Simulation summary

crystal; symmetry; system; functional; remark; result; measured
barium manganese fluoride (BaMnF4); Cmc21, orthorhombic; -; BEEF-vdW; -; bulk modulus 50 GPa; -
lithium palladium boride (Li2Pd3B); P4332, cubic; -; vdW-DF2; -; lattice constant a 6.989 Å; a = 6.753 Å
La-Cu compound LaCu2; P6/mmm, hexagonal; -; BLYP; -; volume 22.3 Å³ per atom; volume = 20.76 Å³/atom (diffraction)
silver(I) iodide (AgI); F-43m, cubic; -; r²SCAN; -; formation energy -0.31 eV per atom; formation enthalpy = -14.91 kcal/mol (zinc blende (γ))
Hf-Au compound Hf2Au; I4/mmm, tetragonal; -; vdW-DF-cx; -; formation energy -0.46 eV per atom; -
Tb4GaSbS9; Aea2; -; RPBE; -; "lattice constant a 13.719 Å; lattice constant b 14.127 Å; lattice constant c 14.480 Å"; a = 13.53, b = 13.85, c = 14.05 Å (293 K, diffraction, on the paper's own axes)
zincblende silicon carbide; -; -; PBEsol; -; computed least direct gap 4.45 eV; smallest direct gap = 6.0 eV (3C, 298 K)
barium orthovanadate (Ba3V2O8); R-3m, rhombohedral; -; r2SCAN+D4; without LO-TO splitting; highest zone-center phonon 875 cm⁻¹; -
BiTeI; P3m1; on the r2SCAN+rVV10 structure; CAM-B3LYP; -; computed band gap 3.84 eV; optical gap = 0.45 eV (295 K, indirect edge, includes energy of participating phonon, absorption edge)
tantalum aluminum carbide (Ta4AlC3); P63/mmc, hexagonal; -; PBE; -; "elastic constant C33 372 GPa; elastic constant C44 172 GPa; elastic constant C66 144 GPa"; -
cerium dialuminide (CeAl2); Fd-3m, cubic; -; BLYP; -; formation energy -0.48 eV per atom; formation enthalpy = -150 kJ/mol (give or take 0.021, at 300 K, by direct isoperibol calorimetry)
akimotoite (MgSiO3); R-3; -; r2SCANh; -; bulk modulus 218 GPa; bulk modulus = 219 GPa (single crystal, high-pressure single-crystal X-ray diffraction)